Simulation summary

zinc-blende ZnS (F4̄3m) by rMGGAC => calculated bandgap 3.25 eV; vs measured: band gap 3.7 eV (295 K, optical transmission)
trigonal CoAu₂AgIn (P3m1) by TM (remark: doubtful: it includes the strain energy of another functional's geometry) => enthalpy of formation 0.18 eV/atom
Ta3NbCo4Ge4 (P-43m) by DFT-PBEsol => mean high-frequency relative permittivity 20.59, isotropically averaged refractive index n(λ → ∞) 4.538, birefringence Δn (ne − no) 0.000
orthorhombic MnInCd (Pmmm) by PBEsol+DMFT => largest persistent d-electron local moment in the paramagnet 3.058 μ_B, largest equal-time local magnetic moment of any d shell 3.292 μ_B
cubic Ba₂SrNa (F4̄3m) by LAK => electronic density of states near the Fermi level (within about 0.2 eV) 1.446 states/eV per atom
monoclinic MgCd₂ZnSO₃ (Pm), +0.8% uniaxial deformation along [010] by HSE12s => softest optical mode frequency at q = 0 (negative if unstable) 69.66 1/cm
SnS2 (P21/c) by r²SCAN+D3(BJ) (remark: without LO-TO splitting) => highest Γ-point phonon frequency 389 1/cm; vs measured: SnS2 (P-3m1): highest zone-centre phonon 339 cm⁻¹ (single crystal, room-temperature far-infrared reflectivity)
orthorhombic MgHg₄SeTe₄ (Imm2) by PET-OMAD-S (machine-learned potential) => volume per atom 33.0 Å³/atom
tetragonal In₂NBi (P4/nmm) by DFT-PBEsol => volume per atom 21.5 Å³/atom
hexagonal CaPt₃Cu₂ (P6/mmm), fixed BaPt₃Cu₂ cell by DFT-r2SCAN => mean nearest-neighbor separation 2.696 Å, Ca-site bond length averaged over the 18 nearest neighbours 3.354 Å
orthorhombic CdZn₃Te₄ (Pmm2) by DFT (LDA) => enthalpy of formation -0.40 eV/atom
InSb2O4Br (P4/mmm) by DFT (LDA) (remark: without LO-TO splitting) => highest Γ-point phonon frequency 561 1/cm
trigonal Ti₄CSb₂P (P3̄m1) by PET-OMat-S (machine-learned potential) => Hill-averaged shear modulus GH 65.06 GPa, aggregate Young's modulus Y (VRH) 166.6 GPa, C11 191.1 GPa, C12 88.99 GPa, C13 96.75 GPa, C33 189.3 GPa
tetragonal KCd₂GaSe₄ (I4̄) by HLE17 => calculated min. direct gap 1.314 eV
Ta3Nb3As3Sb2P (C2), -2.25% biaxial strain in the (001) plane, other dimensions held by DFT-HSE06 => energy relative to the unstrained structure 26.72 meV atom⁻¹, average in-plane normal stress (+ tensile, − compressive) -11.11 GPa
bct indium metal, +1.6% uniaxial deformation along [110] by DFT-PBEsol => resistivity ρ at 300 K 7.5 μΩ cm; vs measured: unstrained In (body-centred tetragonal, I4/mmm): resistivity 8.37 μΩ cm (293 K)
tetragonal HfNbCN (P4/mmm) by DFT-PBEsol => volume per atom 11.2 Å³/atom
MgSO4 (F-43m) by DFT-PBEsol => enthalpy of formation -2.02 eV/atom; vs measured: MgSO4 (phase not stated): formation enthalpy -1278 kJ/mol (298 K)
cubic RuCoAl₂ (Fm3̄m) by r²SCAN+rVV10 => calculated bandgap 0.00 eV
trigonal ZrSn₂S₃Se₃ (P3m1), ε_biax = +0.5% in the (0001) plane by PET-OMat-S+D3(BJ) (machine-learned potential) => softest optical mode frequency at q = 0 (negative if unstable) 20.03 1/cm
Al4As3Bi (Amm2) by DFT-r2SCAN => polycrystalline transverse sound velocity 2.933 km s⁻¹, elastic Debye temperature θD 331.7 K
tetragonal BaVNiP₂ (I4̄m2), ε_biax = +0.8% in the (110) plane by vdW-DF-cx => electronic density of states near the Fermi level (within about 0.2 eV) 0.470 states/eV per atom, spin polarisation in the vicinity of the Fermi level 48.28 %, largest on-site spin moment 0.837 μ_B
Ru2Al3 (I4/mmm) by BEEF-vdW => c-axis resistivity–mean free path product 32.21 10⁻¹⁶ Ω m²
orthorhombic Ba₂SiO₄ (dibarium silicate) (Fddd) by DFT-PBEsol => static relative permittivity 10.9
hexagonal NbTiGe (P6̄2m) by DFT-r2SCAN => theoretical density 7.181 g/cm³, mean nearest-neighbor separation 2.613 Å, unit-cell edge length a 6.889 Å, unit-cell parameter c 3.602 Å, Nb-site bond length averaged over the 11 nearest neighbours 2.906 Å
monoclinic Ti₄PAsBiSb (P2/m), ε_biax = +3% in the (001) plane by DFT-PBEsol => volume per atom 19.2 Å³/atom
orthorhombic HfZr₂Co₆Sn₃ (Immm) by PET-OMat-S (machine-learned potential) (remark: without LO-TO splitting) => highest Γ-point phonon frequency 219 1/cm
tetragonal BaIn₂Sb (P4mm) by DFT-PBEsol => calculated bandgap 0.00 eV
Al3PAsSb (Cm), +4.5% shear strain between [010] and [001] by DFT-HSE06 => softest optical mode frequency at q = 0 (negative if unstable) 54.42 1/cm
tetragonal Nb₂CuSn (P4/mmm) by DFT-r2SCAN => volume per atom 17.1 Å³/atom
NiGaSb (R-3m) by SCAN+rVV10 => calculated bandgap 0.00 eV
tetragonal SrRuFeB₂ (I4̄m2) by DFT-PBEsol => electronic density of states near the Fermi level (within about 0.2 eV) 0.601 states/eV per atom, spin polarisation in the vicinity of the Fermi level -18.27 %, largest on-site spin moment 1.147 μ_B